Calculated properties

SevenNet-l3i5 (machine-learned potential) gives monoclinic Mg3 N8 W2 Zn3 in Pm, no. 6 ((001) biaxial strain, ε = -1.5%) an elastic strain energy of 3.221 meV per atom and a mean in-plane stress σ$_{∥}$ (positive = tensile) of -2.664 GPa. DFT-LDA gives rhombohedral Ag1 Ni4 Pd1 Sn2 in R3m, no. 160 an average DOS within approximately ±0.2 eV of the Fermi level of 0.614 states/eV per atom. PBE+D3(BJ) gives AgPbF6 in P-1 an average DOS within approximately ±0.2 eV of the Fermi level of 0.506 states/eV per atom. Experiment gives unstrained C (diamond, Fd-3m) a band gap of 5.4 eV (0 K). HSE06@PBE predicts that cubic diamond (C) ((001) biaxial strain, ε = +1%) has a theoretical energy band gap of 4.89 eV. DFT (PBE) predicts that trigonal S2 Se2 V1 Zr1 in P3m1, no. 156 (at the lattice parameters of HfZrS$_{2}$Se$_{2}$) has an average DOS within approximately ±0.2 eV of the Fermi level of 0.545 states/eV per atom, a spin polarization around the Fermi energy of 82.96 % and a maximum local spin moment of 1.649 μB. Measurements on O2 Sr1 (I4/mmm) find a volume of 13.76 Å³/atom (diffraction). DFT-LDA predicts that tetragonal O2 Sr1 in I4/mmm, no. 139 has a volume per atom of 13.2 Å^3/atom. AM05 predicts that rhombohedral K1 Li1 Nb2 O6 in R32, no. 155 has a direction-averaged hole mass m$_{h}$ (harmonic mean) of 2.093 m_e. DFT (r2SCAN) predicts that tetragonal C1 Hf3 N3 Ti1 in P4mm, no. 99 has a volume per atom of 11.3 Å^3/atom. PBE+U gives CsNiSi3O8 in C2 a volume per atom of 15.8 Å^3/atom. DFT (PBEsol) gives orthorhombic Nb1 O10 Ta2 V1 in Pmm2, no. 25 (remark: without LO-TO splitting) a maximum zone-center phonon frequency (no LO-TO splitting) of 894 cm^-1. SCAN gives La$_{2}$Zr$_{2}$O$_{7}$ pyrochlore (uniaxial [001] strain of -2.4%) a direction-averaged hole mass m$_{h}$ (harmonic mean) of 0.827 m_e. PET-OMAD-S (machine-learned potential) gives beta-LiAl in Fd-3m (+3% uniaxial strain along [001], other dimensions held) (remark: without LO-TO splitting) a maximum zone-center phonon frequency (no LO-TO splitting) of 347 cm^-1. CHGNet 0.3.0 (machine-learned potential) predicts that cubic Mo1 Si2 in Fm$\bar{3}$m, no. 225 has an energy relative to the P6222 phase of 421.5 meV per atom. rev-vdW-DF2 gives rhombohedral As2 Ge1 Pb1 in R3m, no. 160 an average DOS within approximately ±0.2 eV of the Fermi level of 0.189 states/eV per atom and a Fermi-surface average of v$_{F}$ of 3.668 10⁵ m/s. DFT (PBEsol) gives orthorhombic Al2 As1 In1 P2 in Imm2, no. 44 (remark: doubtful) an ε(0) of 12.2. DFT (r2SCAN) gives K2Zn6O7 in P42/mnm (+1.5% biaxial strain in the (100) plane, other dimensions held) an average nearest-neighbor distance of 2.053 Å, a distance from oxygen to the closest atom in its first coordination shell of 1.878 Å and a maximum first-shell bond length around oxygen of 2.100 Å. GLLB-SC predicts that rosiaite-type CaSb$_{2}$O$_{6}$ (+2.25% strain along [1$\bar{1}$00], no Poisson relaxation) has a theoretical E$_{g}$ (direct) of 5.524 eV. B3LYP predicts that monoclinic Al2 In1 N3 in Cm, no. 8 has a theoretical energy band gap of 3.24 eV. DFT (PBEsol) predicts that cubic Cd3 Ga1 N1 in Pm$\bar{3}$m, no. 221 has a volume per atom of 19.0 Å^3/atom. In experiments on As1 I3 (R-3) at ambient pressure, the volume is 40.19 Å³/atom (diffraction). DFT-LDA gives rhombohedral As1 I3 in R$\bar{3}$, no. 148 (P = 1 GPa) a volume per atom of 33.4 Å^3/atom. SevenNet-0+D3(BJ) (machine-learned potential) predicts that tetragonal Al1 Ba2 O6 Ta1 in P4/mmm, no. 123 (shear strain of +1.8% between the [100] and [001] directions) has an elastic strain energy of 1.475 meV per atom and a shearing stress of 2.022 GPa. DFT (r2SCAN) predicts that rhombohedral In1 N4 Sc2 Y1 in R$\bar{3}$m, no. 166 (uniaxial [0001] strain of -1.2%) has a conduction-band effective mass of 0.42 m_e. DFT (PBEsol) predicts that orthorhombic Si4 Ta1 W1 in Cmmm, no. 65 has a ΔH$_{f}$ of -0.47 eV per atom. r2SCAN+D3(BJ) gives trigonal Mo2 S5 Se3 W2 in P3m1, no. 156 a volume per atom of 18.9 Å^3/atom.